Simulation summary

With DFT (PBEsol), we obtain for YPtGa (101̄0) (space group P6̄2m, No. 189) (12.6 Å film) an electronic DOS in a window of about ±0.2 eV centered on the Fermi energy of 0.712 states/eV per atom.

With DFT (r2SCAN), we obtain for a substitutional aluminum impurity at the silicon site (Al(Si)) (site 2 of 3) in NbSi₃C₄ (space group P3m1, No. 156) (1 in 12) (remark: doubtful: the average over energy may be far from the value at the Fermi level itself, and can even change the other way) an electronic DOS in a window of about ±0.4 eV centered on the Fermi energy of 0.225 states/eV per atom.

Calculations on the (100) surface of Ni5Ag2 (space group C2/m) (5.1 Å film) with DFT (PBE) yield an E_surf of 1.4 J m-2.

Calculations on a substitutional fluorine impurity at the oxygen site (F(O)) (4-fold site) in Sr₂ZrTiO₆ (space group I4/m, No. 87) (16.7% F) with DFT (LDA) (remark: doubtful) yield a net spin magnetization integrated over the cell of 0.017 μ_B and a max. atomic spin moment m_s of 0.011 μ_B.

With DFT (LDA), we obtain for the (112̄0) surface of MgGeN₂ (magnesium germanium nitride) (space group R3m, No. 160) (9.6 Å film) an electron affinity of 4.4 eV.

Calculations on a substitutional vanadium impurity at the tin site in SnSi₂Ge₃ (space group P3m1, No. 156) (1 in 4) with DFT (r2SCAN) (remark: doubtful: it includes the strain energy of another functional's geometry) yield a substitution energy of 1.1 eV.

Calculations on TiIrSi₂ (010) (space group Pmc2₁, No. 26) (9.3 Å film) with DFT (PBE) yield an avg. NN distance r_NN of 2.409 Å, a separation of the film's two opposite outermost atomic planes of 8.833 Å and a shortest interatomic contact of 2.323 Å.

Calculations on a substitutional tantalum impurity at the tungsten site (Ta(W)) in Nb₃W (space group Fm3̄m, No. 225) (1 in 8) with DFT (PBE) yield a substitution energy of 0.2 eV.

Calculations on WMoGe₂Si₂ (space group Cm, No. 8) with PET-OMat-S (machine-learned potential) yield a Hill-averaged shear modulus G_H of 137.4 GPa and a polycrystalline Young's modulus (Hill) of 328.7 GPa.

Calculations on B1 yttrium arsenide with DFT (PBEsol) yield a cell volume per atom of 24 Å³ per atom. Measurements on it find a volume of 24.21 Å³/atom (diffraction).

With DFT (r2SCAN), we obtain for BaSrHf₂O₆ (space group Cmmm, No. 65) a hole conductivity effective mass (directional harmonic mean) of 1.556 m_0, a Hill-averaged shear modulus G_H of 103.8 GPa, a polycrystalline Young's modulus (Hill) of 257.4 GPa, a highest Γ-point phonon frequency of the simulation cell of 801.4 cm-1, a Poisson's ratio (Hill) of 0.240 and a longitudinal sound speed in the polycrystalline material of 6.191 km/s.

Calculations on Na2CuO2 (space group Immm) with DFT (PBE) yield an electronic DOS in a window of about ±0.2 eV centered on the Fermi energy of 0.153 states/eV per atom, a spin polarization near the Fermi level of -1.95 % and a max. atomic spin moment m_s of 0.494 μ_B.

With DFT (PBE), we obtain for In₂NAs (100) (space group Pmn2₁, No. 31) (3.9 Å film) an E_surf of 0.3 J m-2.

With DFT (LDA), we obtain for a neutral Ir vacancy in IrCoSi2 (space group P21) (32-atom cell, from the pure elements) (remark: doubtful: it includes the strain energy of another functional's geometry) a formation enthalpy of 1.5 eV.

With SevenNet-0 (machine-learned potential), we obtain for Pt₂GeSi (space group Pmn2₁, No. 31) a cell volume per atom of 16 Å³ per atom.

Calculations on the (001) surface of rutile VO2 (space group P42/mnm) (4.2 Å film) with AM05 (remark: doubtful: it includes the strain energy of another functional's geometry) yield an E_surf of 1.5 J m-2.

Calculations on MoSi2-type CuZr₂ (001) (22.1 Å film) with DFT (PBEsol) yield an electronic DOS in a window of about ±0.2 eV centered on the Fermi energy of 1.095 states/eV per atom.

Calculations on TaNb2V3N6 (space group P31m) with DFT (PBEsol) yield a mass per unit volume of 7.202 g/cm3, an avg. NN distance r_NN of 1.892 Å, an a of 5.312 Å, a lattice constant c of 5.695 Å, an average distance from Nb to its 4 nearest neighbors of 2.084 Å and an average distance from Ta to its 4 nearest neighbors of 2.055 Å.

Calculations on InAlN₂ (space group P3m1, No. 156) with DFT (PBEsol) yield a cell volume per atom of 13 Å³ per atom.

Calculations on TiN (titanium nitride) (space group I4/mmm, No. 139) (under -1% of biaxial strain in the (001) plane) with WC yield an electronic DOS in a window of about ±0.4 eV centered on the Fermi energy of 0.380 states/eV per atom.

Calculations on Ta₇NbC₂N₂ (space group Pm, No. 6) with DFT (r2SCAN) yield an E_f of -0.8 eV/atom.

Calculations on ZrSnS₂Se₂ (space group Pm, No. 6) with rVV10 (remark: doubtful: it includes the strain energy of another functional's geometry) yield an E_f of -0.9 eV/atom.

With DFT (PBE), we obtain for B₃P₂Sb (112̄0) (space group P3m1, No. 156) (6.8 Å film) an ionisation energy of 5.1 eV.

With DFT (PBEsol), we obtain for a neutral Al interstitial in rhombohedral Al4C3 (space group R-3m) (28-atom cell) a displacement d_max of the most displaced host atom of 0.538 Å.